At the DFT-r2SCAN level, monoclinic Al3 N8 Y5 (C2/m, No. 12) (keeping the Sc5Al3N8 lattice) shows an average nearest-neighbor distance of 2.107 Å and an average of the 6 shortest interatomic distances from the Y site of 2.251 Å.
In the lab, CdGa2Se4 (I-4) shows a band gap of 2.43 eV. According to HSE06@PBE, monoclinic cadmium gallium selenide (C2, No. 5) has a theoretical E_gap of 2.3 eV.
According to DFT-PBE, NbZr2O6 (I4/mmm) has an atomic volume of 11 Å³ per atom.
Experimentally, LaC2 (I4/mmm) has a = 3.94, c = 6.572 Å (body-centred tetragonal) and a density of 5.29 g/cm³ (tetragonal, 298 K). At the DFT-PBEsol level, tetragonal lanthanum dicarbide shows a lattice constant a of 3.889 Å, a c lattice constant of 6.530 Å, a density of 5.480 g/cm^3 and an average nearest-neighbor distance of 1.736 Å.
According to SevenNet-0 (machine-learned potential), orthorhombic F4 Na3 Rb1 (Cmmm, No. 65) (ordered Imma structure with 42% unlike-atom pairs) has an atomic volume of 16 Å³ per atom.
At the DFT-r2SCAN level, cubic PbHfO3 (Pm-3m) shows a formation energy of -2.8 eV/atom.
At the DFT-PBEsol level, Sb (Pm-3m) (at 2 GPa) shows a mean magnitude of the group velocity on the Fermi surface of 16.41 10⁵ m/s.
At the DFT (LDA) level, La3NbO7 (Cmcm) (+1.2% uniaxial strain along [100]) (remark: doubtful) shows a me* of 1.53 mₑ.
At the PBE+D3(BJ) level, chalcopyrite lithium indium telluride shows a directional harmonic mean hole mass ⟨1/mh*⟩⁻¹ of 0.320 mₑ.
According to DFT-PBE, trigonal S2 Se1 Zn3 (P3m1, No. 156) ((11-20) plane strained biaxially by +2.4%) has a lattice strain perpendicular to the (11-20) planes of -1.554 %.
At the SevenNet-0+D3(BJ) (machine-learned potential) level, tetragonal O4 Si1 Sn1 (I41md, No. 109) shows an atomic volume of 10 Å³ per atom.
At the DFT-PBE level, a nanosheet of S1 Se1 V1 shows a work function of 5.2 eV.